{"formula": "Sc2SbSe", "sg": "R3m", "case": "at the lattice parameters of Sc2SbTe", "xc": "DFT-PBEsol", "resistivity from phonons at 300 K (in the basal plane) [μΩ cm]": 73.20, "resistivity from phonons at 300 K (along c) [μΩ cm]": 204.6, "electron-phonon coupling constant λ": 0.597, "electrons' mean free path at 300 K [nm]": 2.461}
{"formula": "Au3CuCl4", "sg": "I-42m", "case": "on the lattice of Ag3CuCl4", "xc": "PET-OMat-S (machine-learned potential)", "lowest optical phonon at the zone centre (negative if imaginary) [cm⁻¹]": -74.82}
{"formula": "MoGe", "sg": "P4/nmm", "xc": "DFT (LDA)", "density of states within about 0.2 eV of the Fermi level [states/eV per atom]": 0.322, "mean Fermi velocity [10⁵ m/s]": 4.300}
{"formula": "Ba2LaRuO6", "sg": "R-3", "case": "-1% uniaxial strain parallel to [0001]", "xc": "DFT-HSE06", "remark": "not the ground state", "lattice constant a [Å]": 6.081, "lattice constant c [Å]": 14.49, "density [g/cm³]": 6.555, "mean distance to the nearest neighbour [Å]": 2.152, "shortest distance from La to its first shell of neighbours [Å]": 2.352, "longest distance from La to its first shell of neighbours [Å]": 2.352}
{"formula": "Ta2VMnCo2", "sg": "C2/m", "xc": "DFT-r2SCAN", "remark": "doubtful", "volume [Å³ per atom]": 13.4}
{"formula": "Mn3Pt", "sg": "R-3m", "xc": "TM", "density of states within about 0.4 eV of the Fermi level [states/eV per atom]": 1.105, "spin polarisation near the Fermi level [%]": 12.03, "largest spin moment on one atom [μB]": 0.835, "expt.": "Mn3Pt (Cu3Au type, Pm-3m): ordered moment 3 μB (for Mn, 77 K, atomically ordered)"}
{"formula": "ZnHgSn2As4", "sg": "I-4", "xc": "DFT-PBEsol", "shear modulus (Hill average) [GPa]": 27.48, "Young's modulus (Hill average) [GPa]": 71.19, "highest zone-centre vibration of the computed cell [cm⁻¹]": 228.7, "energy of mixing from HgSnAs2 and ZnSnAs2 in the I-42d structure [meV/atom]": 4.888, "Poisson's ratio (Hill average)": 0.295, "longitudinal speed of sound in a polycrystal [km/s]": 3.881}
{"formula": "PdPtF6", "sg": "R-3", "xc": "DFT-r2SCAN", "remark": "without LO-TO splitting", "highest zone-center phonon [cm⁻¹]": 536}
{"formula": "TiWCoCu", "sg": "Pmmm", "xc": "DFT-PBEsol", "density of states within about 0.2 eV of the Fermi level [states/eV per atom]": 0.879, "mean Fermi velocity [10⁵ m/s]": 3.800, "shear modulus (Hill average) [GPa]": 79.25, "Young's modulus (Hill average) [GPa]": 212.2, "Poisson's ratio (Hill average)": 0.339, "longitudinal speed of sound in a polycrystal [km/s]": 5.354}
{"formula": "cubic GaSb", "case": "(001) plane strained biaxially by +2%, remaining dimensions unchanged", "xc": "DFT-r2SCAN", "remark": "without LO-TO splitting", "highest zone-center phonon [cm⁻¹]": 212, "expt.": "unstrained GaSb (zinc blende, F-43m): highest zone-centre phonon 225.6 cm⁻¹ (Raman scattering)"}
{"formula": "Ge3Si2C", "sg": "I-4m2", "case": "at 2.5 GPa", "xc": "PET-OMAD-S (machine-learned potential)", "volume [Å³ per atom]": 17.4}
{"formula": "Ba5SrZrO8", "sg": "Immm", "xc": "DFT-r2SCAN", "mean electronic relative permittivity": 3.635, "long-wavelength refractive index (mean over directions)": 1.907}
{"formula": "Ag2La2ON3", "sg": "Pm", "xc": "DFT-HSE06", "volume [Å³ per atom]": 15.3}
{"formula": "MnPt3Ga2", "sg": "P-3m1", "xc": "DFT-HSE06", "remark": "not the ground state", "density of states within about 0.2 eV of the Fermi level [states/eV per atom]": 0.291, "spin polarisation near the Fermi level [%]": -1.09, "largest spin moment on one atom [μB]": 4.433}
{"formula": "GaAl2InAs2PSb", "sg": "Pm", "xc": "r²SCAN+rVV10", "remark": "doubtful: it includes the strain energy of another functional's geometry", "formation energy [eV per atom]": -0.38}
{"formula": "RbSnAlF6", "sg": "P1", "xc": "WC", "remark": "doubtful: it includes the strain energy of another functional's geometry", "formation energy [eV per atom]": -2.96}